Computed values

At the PBEsol level, tetragonal Sr4SnS5 (I4/mmm) (remark: without LO-TO splitting) shows a highest zone-center phonon of 265 cm⁻¹. At the HSE06+D3(BJ) level, Janus SnSSe (P3m1) (+1% uniaxial strain along [11-20]) shows a calculated band gap of 1.61 eV. In experiments on SnSSe (alloy, P-3m1), the band gap is 1.59 eV (nanostructure, diffuse reflectance). At the r²SCAN+D3(BJ) level, rhombohedral GaOF (R3m) (under an applied pressure of 6 GPa) shows a volume of 10.4 Å³ per atom. At the MS-PBEl level, Ti2PdTe3Se3 (R3) (on the lattice of PdPt2Te3Se3) shows a density of states within about 0.2 eV of the Fermi level of 0.566 states/eV per atom.